Computed values

Crystal & Symmetry & Case & Method & Remark & VBM depth below vacuum [eV] & experiment \\
\hline
Ba2HfOS3(010) surface & Immm & 5.0 Å thick film & r2SCAN+D3(BJ) & - & 4.82 & - \\
LiBeN & P21/c & (001) surface, 11.8 Å film & HSE & - & 5.69 & - \\
CoTeO3(001) surface & Pnma & 7.9 Å thick film & r²SCAN & not the ground state & 5.16 & - \\
Ba2CN2Br2(010) surface & C2/m & 11.5 Å thick film & r²SCAN & - & 4.69 & - \\
Pb2SnS3(100) surface & Imm2 & 8.3 Å thick film & TASK & - & 4.60 & - \\
ordered Mg0.5Zn0.5O(010) surface & Pmc21 & 16.8 Å thick film & SCAN & - & 5.22 & - \\
SrZn2As2(101) surface & I4/mmm & 11.5 Å thick film & HSE & - & 4.89 & - \\
monoclinic CsSnCl3(001) surface & P21/c & 23.0 Å thick film & LDA & - & 6.13 & CsSnCl3 (Pm-3m): ionisation energy 6.44 eV (film, UPS aligned with DFT DOS) \\
IrGeSe(100) surface & P21 & 11.2 Å thick film & r²SCAN & - & 5.06 & - \\
Cs2OsO2Cl4 & I4/mmm & (100) surface, 7.2 Å film & r²SCAN & - & 6.17 & - \\
In2S3 & Cm & 2D form, 3-layer slab & rVV10 & doubtful & 6.44 & - \\
YSeF(11-20) surface & P63/mmc & 3.9 Å thick film & vdW-DF2 & - & 6.70 & - \\
HgI2 & I41/amd & sheet, 1 layer & r2SCAN+rVV10 & - & 6.66 & - \\
NbS2Br2 & C2/m & 2D form, 2-layer slab & HSE06+D3 & - & 6.24 & - \\
LiCaGaF6(11-20) surface & P312 & 10.2 Å thick film & HSE & - & 10.04 & - \\
Bi3SbS6 & - & (110) slab, thickness ≈ 8 Å, indices referred to the ordered cell, Te substituted for the outermost S & mTASK & - & 4.99 & - \\
MgZn4S4Te(11-20) surface & R3m & 3.9 Å thick film & r²SCAN & - & 6.21 & - \\
Mg2Cd3S3Se2(100) surface & Imm2 & 6.2 Å thick film & HSE & - & 6.17 & - \\
KBH4 & P42/nmc & (100) surface, 4.6 Å film & LAK & - & 7.08 & - \\
Li2SrSe2(11-20) surface & P-3m1 & 10.7 Å thick film & HSE12s & - & 5.41 & - \\
Ge2SnF8 & - & neutral F-site vacancy (site 1 of 3) in a sheet, calculated in a cell of 33 atoms & HISS & doubtful & 6.82 & - \\
La2OS2 & - & (010) slab, thickness ≈ 8 Å, indices referred to the ordered cell, Se substituted for the outermost S & GGA-PBEsol & - & 4.79 & - \\
Si2Te & Cmcm & 2D form, 2-layer slab & HLE17 & - & 5.27 & - \\
Ag3PTe4(100) surface & Pmn21 & 4.3 Å thick film & HSE03 & - & 4.93 & - \\
RbLiSnCl6(11-20) surface & P312 & 6.5 Å thick film & HSE & - & 8.40 & - \\
Bi2S2Se & Immm & (010) surface, 8.3 Å film & HSE & - & 5.68 & - \\
ordered Sb2S0.5Te2.5 & - & neutral Te-site vacancy (site 5 of 5) in a sheet, calculated in a cell of 20 atoms & TASK & doubtful & 4.53 & - \\
LiInI4O12 & - & Ge dopant on an I site (site 2 of 2) in a sheet, sublattice concentration 1/8 & HSE & doubtful & 7.89 & - \\
ordered Mg0.5Zn0.5Te(010) surface & Pna21 & 4.4 Å thick film & HISS & - & 6.66 & - \\
As2SSe2 & R-3m & 2D form, 1-layer & LDA & - & 5.47 & - \\
BaIn2Te4(100) surface & I422 & 8.5 Å thick film & r²SCAN & - & 5.76 & - \\
BeCdSe2 & I-42d & (110) surface, 4.0 Å film & HSEsol & - & 6.83 & - \\